HoGaO3 [P63cm]
functional: r2SCAN meta-GGA
formation enthalpy: -3.04 eV/atom

Cs3Pb2I3Cl4 [I4/mmm]
functional: r2SCAN+rVV10
formation enthalpy: -1.64 eV/atom

BaMg2F6 [P4/mmm]
functional: r2SCAN+rVV10
formation enthalpy: -3.96 eV/atom

KVO3 [Pbcm]
functional: r2SCAN meta-GGA
formation enthalpy: -2.56 eV/atom
experiment: formation enthalpy -1170 kJ/mol (orthorhombic)

Ba3NbBi5 [P63/mcm]
functional: r2SCAN+rVV10
formation enthalpy: -0.73 eV/atom

Tl2SeO3 [Cm]
functional: r2SCAN+rVV10
formation enthalpy: -0.93 eV/atom

BiSeCl [Pnma]
functional: r2SCAN+rVV10
formation enthalpy: -0.77 eV/atom

BC2N [R3m]
functional: r2SCAN meta-GGA
formation enthalpy: -0.41 eV/atom

LiSi [Cmcm]
functional: r2SCAN meta-GGA
formation enthalpy: -0.12 eV/atom
experiment: LiSi (I41/a): formation enthalpy -36.61 kJ/mol, or -0.1897 eV/atom (powder, 298 K)

Ba5Nb8O18 [P4/mmm]
functional: r2SCAN meta-GGA
formation enthalpy: -2.96 eV/atom

LaIO4 [Pc]
functional: r2SCAN+D4
formation enthalpy: -1.88 eV/atom

CsTiTcAs2 [I-4m2]
functional: r2SCAN meta-GGA
formation enthalpy: -0.60 eV/atom